Simulation summary

Ni3PtN (Pm-3m) | OFR2 | calculated E_gap 0.00 eV
cinnabar (mercury sulfide) (P3221), +1.5% uniaxial strain parallel to [0001] | rev-vdW-DF2 | strain energy per atom 0.595 meV per atom | uniaxial tensile stress (negative in compression) 0.557 GPa
CdGeBi2 (I-42d) | SevenNet-l3i5 (machine-learned potential) | V/N 36.9 Å³/atom
CaSc2In3 (P2/m) | PBEsol | V/N 23.5 Å³/atom
Co2NiCu3Sn6 (R-3), at 16 GPa | r2SCAN | V/N 15.8 Å³/atom
tetragonal manganese mononitride | r2SCAN | V/N 9.2 Å³/atom
MgPt2Sn (I4/mmm) | PBEsol (remark: without LO-TO splitting) | ω_max(Γ) 258 cm-1
Hf2NiSn3 (R-3m), on the lattice of Hf2NiAl3 | HSE06 | lowest zone-centre optic mode frequency (negative when imaginary) -41.77 cm-1
MoCu2Al (P4/mmm) | r2SCAN | density ρ 7.821 g/cm^3 | mean NN distance 2.625 Å | length of lattice vector a 3.712 Å | lattice parameter c 3.853 Å | average distance from the Mo site to its 12 nearest neighbors 2.658 Å
TiGeO4 (Cmmm), uniaxial strain ∥ [001]: +1.5%, transverse dimensions constant | r2SCAN | mean NN distance 1.921 Å | shortest center-to-vertex distance in the O coordination polyhedron 1.913 Å | maximum distance from O to its first-shell neighbors 1.991 Å
Sc3As2 (R-3m) | HSE12s | V/N 22.8 Å³/atom [expt.: Sc3As2 (Pnma): volume 20.49 Å³/atom (diffraction)]
RuAuSn4 (P4/mmm) | rVV10 | V/N 24.4 Å³/atom
SrCuPdGa2 (I-4m2) | r2SCAN | V/N 19.7 Å³/atom
Li2CdSnSeSTe2 (Cm) | AM05 (remark: doubtful) | electron band mass 0.26 m₀
BaNiPF (P4/nmm), +1.6% (001) biaxial strain | HISS | calculated E_gap 0.00 eV
SiTeS4 (P2/m) | PET-MAD-S 1.6+D3(BJ) (machine-learned potential) | lowest zone-centre optic mode frequency (negative when imaginary) 115.9 cm-1
BaClBr (R-3m) | r2SCAN (remark: without LO-TO splitting) | ω_max(Γ) 157 cm-1
K2Na2MgZn3P4 (Fmm2), +2% uniaxial strain parallel to [100] | MACE-MPA-0 (machine-learned potential) (remark: without LO-TO splitting) | ω_max(Γ) 310 cm-1
Pb2Ag2SeTeF2 (P4mm) | PET-MAD-S 1.6 (machine-learned potential) | ΔEf -1.16 eV per atom
NaMgPO4 (I-4), at 20 GPa | r²SCAN+D3(BJ)-ATM+SOC | V/N 10.8 Å³/atom [expt.: NaMgPO4 (P212121) at ambient pressure: volume 10.93 Å³/atom (293 K, diffraction)]
NaPtPS4 (I4/mcm), at 1.5 GPa | PBEsol | static dielectric constant 8.2
bixbyite In2O3 (Ia-3) | OFR2 | ΔEf -1.74 eV per atom [expt.: formation enthalpy -221.5 kcal/mol (298 K)]
CsKH2S2 (Pm), +2% (100) biaxial strain | PBEsol | strain energy per atom 0.988 meV per atom | average in-plane stress (tensile positive) 0.303 GPa
CuAg2Pd (I4/mmm) | HSE06 | calculated E_gap 0.00 eV